Calculated properties

1. K₂LiAs (space group R3m): DFT (PBEsol) C11 40.03 GPa, C13 6.52 GPa, C33 7.20 GPa
2. Ti₃Nb₂Pd (space group P4/mmm): DFT (r2SCAN) V/N 17 Å^3/atom
3. Y₃PtNi₂ (space group P4/mmm): HSE03 electronic density of states near the Fermi level (within about 0.2 eV) 0.546 states/eV per atom
4. AgAuS (space group P21/m): DFT (LDA) (remark: doubtful: the gap is so narrow that the bands may be inverted) directional harmonic mean hole mass ⟨1/m_h*⟩⁻¹ 0.104 m_e
5. InGa₄AsSb₄ (space group R3m): AM05 (remark: doubtful: it includes the strain energy of another functional's geometry) formation energy from the elements -0.1 eV/atom
6. PbSnO₃ (space group R-3): DFT (r2SCAN) V/N 17 Å^3/atom [measured: PbSnO3 (Fd-3m): volume 15.39 Å³/atom (diffraction)]
7. LiPd₂Cu₉ (space group P-3m1): DFT (r2SCAN) B_0 145 GPa
8. YInO₃ (space group Cm): DFT (PBEsol) transverse acoustic velocity v_T in polycrystalline form 2.523 km/s, θ_D from the mean sound velocity 360.7 K
9. Ca₃MgN (space group Pm-3m): PET-MAD-S 1.6 (machine-learned potential) B_0 40 GPa
10. Li₂BaSnO₄ (space group I-42m): SevenNet-l3i5 (machine-learned potential) (remark: without LO-TO splitting) highest Γ-point phonon frequency 591 cm⁻¹
11. MoPt2Se4Te2 (space group C2/m): rVV10+SOC magnetic moment 0.3 μB/atom
12. SrMg₂H₆ (space group P-31m), (11-20) plane strained biaxially by -2.25%: vdW-DF-C09 calculated direct gap E_g,dir 2.989 eV